{"formula": "NiS2", "sg": "P-3m1", "xc": "r²SCAN+rVV10", "density ρ [g/cm^3]": 4.35, "cohesion energy [eV/atom]": 4.03, "total DOS at the Fermi energy [per eV per atom]": 0.406, "expt.": "NiS2 (Pa-3): density 4.45 g/cm³ (pycnometry)"}
{"formula": "TaMn2Fe6(3-1-21) surface", "sg": "R-3", "xc": "DFT-r2SCAN", "surface energy per unit area [J m⁻²]": 2.44}
{"formula": "HfTiSbTe6", "sg": "P-1", "case": "no spin", "xc": "r²SCAN+rVV10", "calculated bandgap [eV]": 0.00}
{"formula": "Nb6WBi", "sg": "Pm-3", "xc": "DFT-r2SCAN", "cell volume per atom [Å³ per atom]": 18.5}
{"formula": "ScBi3As4", "sg": "P3m1", "xc": "r²SCAN+rVV10", "cell volume per atom [Å³ per atom]": 25.9}
{"formula": "Sn2O4Se", "sg": "P21", "xc": "r²SCAN+rVV10", "cell volume per atom [Å³ per atom]": 14.8}
{"formula": "Bi4O7", "sg": "P-1", "xc": "HSE06 with spin-orbit coupling", "offset of the lowest direct bandgap above the fundamental bandgap (HSE06 hybrid functional with spin–orbit interaction) [eV]": 0.13, "SOC-induced band gap narrowing (HSE06) [eV]": 0.05}
{"formula": "Sr3La2Sb4", "sg": "P41212", "xc": "DFT-r2SCAN", "magnetization M [μB per atom]": 0.00}
{"formula": "CuMnO2", "sg": "C2/m", "xc": "DFT-r2SCAN", "largest atomic magnetic moment [μB]": 3.26, "saturation magnetic polarisation Js [T]": 0.00, "energy of the lowest non-ferromagnetic order relative to the ferromagnetic state [meV per magnetic atom]": -49, "expt.": "ordered moment 3.03 μB (for Mn, roughly, at 4 K, by neutron diffraction, on a powder)"}
{"formula": "MnNiSi2", "sg": "P21", "xc": "DFT-r2SCAN", "cell volume per atom [Å³ per atom]": 11.3}
{"formula": "Ca3LaGaSb4", "sg": "C2/m", "xc": "DFT-r2SCAN", "formation energy from the elements [eV/atom]": -1.06}
{"formula": "CaYFe4Si4", "sg": "P4/mmm", "case": "double counting: fixed, bands: pbesol, kelvin: 600", "xc": "PBEsol+DMFT at 600 K with a fixed double counting", "proportion of states on the magnetic ions at the poorer edge of the DMFT band gap, defined as 0 if the gap is absent or set by a broad band [%]": 0.00}
{"formula": "VOSe", "sg": "P21/m", "xc": "r²SCAN+rVV10", "remark": "the magnetic order is undecided", "largest atomic magnetic moment [μB]": 1.11, "saturation magnetic polarisation Js [T]": 0.00, "magnitude of the spin polarization at the Fermi level [%]": 0.00, "energy of the lowest non-ferromagnetic order relative to the ferromagnetic state [meV per magnetic atom]": -2}
{"formula": "Nb10V7Ge3", "sg": "C2/m", "xc": "DFT-r2SCAN", "cell volume per atom [Å³ per atom]": 15.9}
{"formula": "CuAgC", "sg": "P3", "xc": "DFT-r2SCAN", "formation energy from the elements [eV/atom]": 0.06}
{"formula": "HgGa2S2", "sg": "Pnnm", "xc": "r²SCAN+rVV10", "magnetization M [μB per atom]": 0.00}
{"formula": "MgRu2Se5", "sg": "Pca21", "xc": "r²SCAN+rVV10", "density ρ [g/cm^3]": 6.80, "E_hull (compound itself excluded from the hull) [meV atom⁻¹]": 100, "cohesion energy [eV/atom]": 4.27}
{"formula": "Fe2Be17", "sg": "R-3m", "xc": "DFT-r2SCAN", "cell volume per atom [Å³ per atom]": 8.2}
{"formula": "Ti3S4F", "sg": "P21/c", "xc": "r²SCAN+rVV10", "magnetization M [μB per atom]": 0.00}
{"formula": "InSiPS2", "sg": "Cc", "xc": "r²SCAN+rVV10", "magnetization M [μB per atom]": 0.00}
{"formula": "TiGe3", "sg": "Cmcm", "xc": "DFT-r2SCAN", "cell volume per atom [Å³ per atom]": 16.8}
{"formula": "BaCrMoTe4", "sg": "P-1", "xc": "DFT-r2SCAN", "largest atomic magnetic moment [μB]": 3.48, "saturation magnetic polarisation Js [T]": 0.00, "magnitude of the spin polarization at the Fermi level [%]": 0.00}
{"formula": "Sc3Se4", "sg": "I4132", "xc": "r²SCAN+rVV10", "magnetization M [μB per atom]": 0.00}
{"formula": "SrB2O3(OH)2", "sg": "P21", "xc": "r²SCAN+rVV10", "density ρ [g/cm^3]": 3.64, "E_hull (compound itself excluded from the hull) [meV atom⁻¹]": 49, "cohesion energy [eV/atom]": 5.72}